Calculated properties

Task: estimate the r²SCAN0 result for S substituting for Br (1-fold site) in Rb2TeBr6 in I4/m (1 in 24).
Answer: calculated width of the largest electronic gap close to E_F 1.891 eV, cell spin magnetic moment 1 Bohr magnetons and highest spin magnetic moment among all atomic sites 0.240 Bohr magnetons
In the lab, undoped Rb2TeBr6 (Fm-3m) shows an optical gap of 2.0 eV (300 K, diffuse reflectance).

Task: estimate the DSH result for tetragonal lead(II) titanate.
Answer: calculated width of the largest electronic gap close to E_F 3.792 eV and calculated HOMO-LUMO gap 3.792 eV

Task: estimate the r²SCAN+D4 result for MgCdZn2Te4 in I-42m.
Answer: calculated width of the largest electronic gap close to E_F 1.843 eV and calculated HOMO-LUMO gap 1.843 eV

Task: estimate the HSE result for In substituting for Si in SrCu2SiS4 in I-42m (1 in 4).
Answer: calculated width of the largest electronic gap close to E_F 2.244 eV and calculated HOMO-LUMO gap 0.000 eV
As measured, undoped SrCu2SiS4 (trigonal) has a band gap of 3.4 eV.

Task: estimate the HSE result for the B_Si defect (next to 2 Ge and 2 Si) in ordered Sn0.1Ge0.3Si0.6 in I-4m2 (1 in 30).
Answer: calculated width of the largest electronic gap close to E_F 0.610 eV and calculated HOMO-LUMO gap 0.000 eV

Task: estimate the B3LYP result for Al3B4N7 in R3m.
Answer: calculated width of the largest electronic gap close to E_F 5.074 eV and calculated HOMO-LUMO gap 5.074 eV

Q: What does DFT-LDA give for the Va_Zn[0] defect (site 2 of 2) in Zn2SiGeP4 in I-4 (40-atom cell)?
A: The calculated width of the largest electronic gap close to E_F is 0.973 eV and the calculated HOMO-LUMO gap is 0.000 eV.

Q: What does optB86b-vdW give for the Hg_i[0] defect in MgCd6HgTe8 in P1 (32-atom cell)?
A: The calculated width of the largest electronic gap close to E_F is 0.439 eV and the calculated HOMO-LUMO gap is 0.439 eV.

Task: estimate the GW (G0W0@PBEsol) result for strontium oxyorthosilicate (Sr3SiO5) in I4/mcm.
Answer: calculated width of the largest electronic gap close to E_F 5.739 eV and calculated HOMO-LUMO gap 5.739 eV

Task: estimate the GGA-PBEsol result for the Bi_Ta[0] defect in Ba2BiTaO6 in R-3 (40-atom cell).
Answer: calculated width of the largest electronic gap close to E_F 0.311 eV and calculated HOMO-LUMO gap 0.000 eV
In experiments on Ba2BiTaO6 (R-3), the band gap is 3.2 eV (film, 40 nm, optical absorption).

Q: What does r²SCAN give for the Lu_Pb defect (site 2 of 2) in trilead tetraoxide (Pb3O4) in Pbam (1 in 12)?
A: The calculated width of the largest electronic gap close to E_F is 1.028 eV and the calculated HOMO-LUMO gap is 0.000 eV.
Experimentally, undoped Pb3O4 (red lead, P42/mbc) has a band gap of 2.25 eV.

Q: What does B3LYP give for ordered W0.2Mo0.8Se2 in Cm?
A: The calculated width of the largest electronic gap close to E_F is 1.853 eV and the calculated HOMO-LUMO gap is 1.853 eV.
Experiment gives W0.2Mo0.8Se2 (alloy, P63/mmc) a smallest direct gap of 1.55 eV (single crystal, 300 K, A exciton transition energy, exciton binding not added, piezoreflectance).

Task: estimate the HISS result for CdHgSeTe in P-4m2.
Answer: calculated width of the largest electronic gap close to E_F 0.834 eV and calculated HOMO-LUMO gap 0.834 eV

Task: estimate the GGA-PBEsol result for the Va_H[0] defect in barium hydride nitride (Ba2NH) in R3m (28-atom cell).
Answer: calculated width of the largest electronic gap close to E_F 0.925 eV and calculated HOMO-LUMO gap 0.220 eV

Q: What does PBE0 give for Ti substituting for In in wolframite-type InVO4 in P2/c (1 in 4)?
A: The calculated width of the largest electronic gap close to E_F is 2.875 eV, the calculated HOMO-LUMO gap is 2.875 eV, the cell spin magnetic moment is 1 Bohr magnetons and the highest spin magnetic moment among all atomic sites is 0.811 Bohr magnetons.

Task: estimate the sX-LDA result for the Ag_Cd defect in Cd2OSe in I-42d (1 in 16).
Answer: calculated width of the largest electronic gap close to E_F 0.518 eV, calculated HOMO-LUMO gap 0.518 eV, cell spin magnetic moment 1 Bohr magnetons and highest spin magnetic moment among all atomic sites 0.265 Bohr magnetons